With r²SCAN, on the structure from HSEsol, of the electrons alone, at long wavelengths, we obtain for HgGa4Sb4Te [R3m] a refractive index in r2SCAN of 3.896 and a birefringence in r2SCAN of 0.017.
Calculations on disodium selenate [#70] with r²SCAN, on the structure from HSE06, of the electrons alone, at long wavelengths yield a refractive index in r2SCAN of 1.531 and a birefringence in r2SCAN of 0.023. In the lab, it shows a refractive index of 1.534 (powder, at 589 nm, greatest principal value, grain immersion).
With r²SCAN, on the structure from r²SCANh, of the electrons alone, at long wavelengths, we obtain for two-layer pseudowollastonite (monocalcium silicate) a refractive index in r2SCAN of 1.648 and a birefringence in r2SCAN of 0.039. Experimentally, it has a refractive index of 1.615 (α, pseudowollastonite). Experimentally, CaSiO3 (wollastonite, P-1) has a size of the birefringence of 0.014 (at 589 nm, gamma minus alpha).
Calculations on ScInTe3 [C2/m] with r²SCAN, on the structure from HSEsol, of the electrons alone, at long wavelengths yield a refractive index in r2SCAN of 3.302 and a birefringence in r2SCAN of 0.211.
Calculations on AgCdAlTe3 [#20] with r²SCAN, on the structure from HSEsol, of the electrons alone, at long wavelengths yield a refractive index in r2SCAN of 2.750 and a birefringence in r2SCAN of 0.027.
Calculations on InAsS3 [Cmc21] with r²SCAN, on the structure from HSEsol, of the electrons alone, at long wavelengths yield a refractive index in r2SCAN of 2.945 and a birefringence in r2SCAN of 1.000.
Calculations on spinel CdRh2O4 with r²SCAN, on the structure from r²SCANh, of the electrons alone, at long wavelengths yield a refractive index in r2SCAN of 2.728 and a birefringence in r2SCAN of 0.000.
With r²SCAN, on the structure from r²SCAN, of the electrons alone, at long wavelengths, we obtain for zincospiroffite (Zn2Te3O8) a refractive index in r2SCAN of 2.015 and a birefringence in r2SCAN of 0.251.
With r²SCAN, on the structure from HSEsol, of the electrons alone, at long wavelengths, we obtain for CuCdAlTe3 [#20] a refractive index in r2SCAN of 2.861 and a birefringence in r2SCAN of 0.009.
With r²SCAN, on the structure from r²SCAN, of the electrons alone, at long wavelengths, we obtain for RuSi2 [#64] a refractive index in r2SCAN of 4.229 and a birefringence in r2SCAN of 0.132.
Calculations on Na2Ti6O13 [C2/m] with r²SCAN, on the structure from r²SCANh, of the electrons alone, at long wavelengths yield a refractive index in r2SCAN of 2.184 and a birefringence in r2SCAN of 0.258.
With r²SCAN, on the structure from B3LYP, of the electrons alone, at long wavelengths, we obtain for tetragonal dicopper sulfide a refractive index in r2SCAN of 3.371 and a birefringence in r2SCAN of 0.076.
With r²SCAN, on the structure from HSEsol, of the electrons alone, at long wavelengths, we obtain for orthorhombic indium(II) sulfide [#58] a refractive index in r2SCAN of 2.836 and a birefringence in r2SCAN of 0.421.
Calculations on PmAg3Te3 [#148] with r²SCAN, on the structure from HSE06, of the electrons alone, at long wavelengths yield a refractive index in r2SCAN of 3.182 and a birefringence in r2SCAN of 0.149.
With r²SCAN, on the structure from HSEsol, of the electrons alone, at long wavelengths, we obtain for Cu3TaTe3S [#160] a refractive index in r2SCAN of 2.809 and a birefringence in r2SCAN of 0.115.